Simulation summary

Crystal & Space group & Case & Method & Remark & Result & observed \\
\hline
TaNb2 & Cmmm, #65 & - & PBEsol & - & room-temperature resistivity 18.6 μΩ·cm & - \\
MgGeO3 & R32, #155 & - & LDA & - & formation energy per atom -2.46 eV per atom & MgGeO3 (phase not stated): formation enthalpy -1208.3 kJ/mol (298 K) \\
MgTaN2 & I4_1/amd, #141 & - & r2SCAN & - & volume per atom 10.2 Å^3/atom & - \\
Hf3TaPt8 & Immm & - & PBEsol & - & near-Fermi-level density of states (DOS, window half-width ≈ 0.4 eV) 0.546 states/eV per atom; G_VRH 66.68 GPa; VRH-averaged elastic modulus E 182.3 GPa; maximum phonon frequency at Γ (simulation cell) 167.6 cm^-1; Poisson's ratio νH in the Hill approximation 0.367; isotropic aggregate VP 4.089 km/s & - \\
GaIn4As3Bi2 & R3m, #160 & - & vdW-DF2 & - & formation energy per atom -0.13 eV per atom & - \\
BeCuGaTe3 & Cm, #8 & - & PBEsol & without LO-TO splitting & highest optical phonon frequency at Γ 467 cm^-1 & - \\
Mn4Fe2AlPb & I4/mmm & - & PBEsol & doubtful & a-axis lattice constant 5.416 Å; c lattice constant 7.052 Å & - \\
ScSnIO6 & P312, #149 & -1.2% biaxial strain in the (0001) plane & r2SCAN & - & a-axis lattice constant 5.296 Å; c lattice constant 5.208 Å; ρ_calc 5.075 g/cm^3; mean nearest-neighbor separation 1.979 Å; minimum first-shell distance around O 1.888 Å; largest O–ligand distance in the first coordination shell 2.097 Å & - \\
Zr2InMg & P4/mmm, #123 & - & SG4 & - & near-Fermi-level density of states (DOS, window half-width ≈ 0.2 eV) 0.892 states/eV per atom; average vF 3.209 10⁵ m/s & - \\
SrLaAgSeTe2 & Cmcm, #63 & - & HISS+SOC & - & theoretical VBM–CBM gap 1.68 eV & - \\
NiAgSn & I4/mmm & - & PBEsol & - & near-Fermi-level density of states (DOS, window half-width ≈ 0.2 eV) 0.643 states/eV per atom & - \\
TaNb5Mo4Rh2 & I4/mmm, #139 & - & r2SCAN+SOC & - & theoretical VBM–CBM gap 0.00 eV & - \\
ZrAuAl & F-43m, #216 & - & rev-vdW-DF2 & - & volume per atom 20.8 Å^3/atom & - \\
Na3TeF & Pm-3m, #221 & -2.4% biaxial strain in the (001) plane & HSE06 & without LO-TO splitting & highest optical phonon frequency at Γ 279 cm^-1 & - \\
CaMgZnAl & F-43m, #216 & at 4.5 GPa & PBEsol & - & volume per atom 19.0 Å^3/atom & - \\
Au2SiTe3 & Cmc2_1, #36 & - & MACE-MPA-0+D3(BJ) (machine-learned potential) & - & formation energy per atom 0.07 eV per atom & - \\
Mg6Al2N & Fm-3m, #225 & - & r2SCAN & - & volume per atom 18.1 Å^3/atom & - \\
AsPO4 & Cmcm, #63 & - & r2SCAN+rVV10 & - & volume per atom 12.8 Å^3/atom & AsPO4 (Pnma): volume 12.71 Å³/atom (diffraction) \\
NaMg2AlS4 & I-42m, #121 & -1.2% biaxial strain in the (100) plane & r2SCAN & - & static dielectric constant κ 6.3 & - \\
FrGaTe2 & P6_3/mmc, #194 & - & LDA & without LO-TO splitting & highest optical phonon frequency at Γ 179 cm^-1 & - \\
Hf2Mn3Ga & R-3m, #166 & - & PBEsol+DMFT & - & theoretical VBM–CBM gap 0.00 eV & - \\
Pt & I4/mmm, #139 & - & PBEsol & - & volume per atom 15.2 Å^3/atom & Pt (Fm-3m): volume 15.09 Å³/atom (diffraction) \\
chalcopyrite CuInS2 & - & -3% biaxial strain in the (100) plane, other dimensions held & r2SCAN & - & min. optical phonon freq. at Γ (imag. as negative) 64.34 cm^-1 & - \\
B3N2P & Imm2, #44 & -1.5% biaxial strain in the (100) plane & PBEsol & - & min. optical phonon freq. at Γ (imag. as negative) 353.2 cm^-1; κl,avg (300 K) 224.4 W m⁻¹ K⁻¹; mean κ_lat of the monoisotopic crystal at T = 300 K 251.4 W m⁻¹ K⁻¹ & - \\
Rh2AgZn3 & P4/mmm & - & HSE06 & - & theoretical VBM–CBM gap 0.00 eV & - \\
LaYRh2 & Pm, #6 & - & r2SCAN+SOC & - & near-Fermi-level density of states (DOS, window half-width ≈ 0.4 eV) 0.445 states/eV per atom; ΔE_mix vs. Cmcm LaRh and Cmcm YRh 11.86 meV atom⁻¹ & - \\
BaTiF6 & Fm-3m & - & PBEsol & without LO-TO splitting & highest optical phonon frequency at Γ 621 cm^-1 & - \\
Hg7S6Se & R3m, #160 & - & r2SCAN & without LO-TO splitting & highest optical phonon frequency at Γ 280 cm^-1 & - \\
B2 ScZn & Pm-3m, #221 & - & PBEsol & - & electron-phonon coupling parameter 0.326; conduction-electron mean free path at 300 K 4.471 nm & - \\
NaClF2 & P6_3/mmc, #194 & - & RPA@r2SCAN & - & formation energy per atom -1.69 eV per atom & - \\
InGa2N3 & I-4m2 & +3% uniaxial strain along [001], other dimensions held & HSE06 & - & theoretical smallest valence-to-conduction band gap at the same k-point 1.595 eV & - \\
WZ GaAs & - & -3% biaxial strain in the (11-20) plane & HSE06 & without LO-TO splitting & highest optical phonon frequency at Γ 284 cm^-1 & GaAs (P63mc): highest zone-centre phonon 267 cm⁻¹ (nanostructure, Raman scattering at room temperature) \\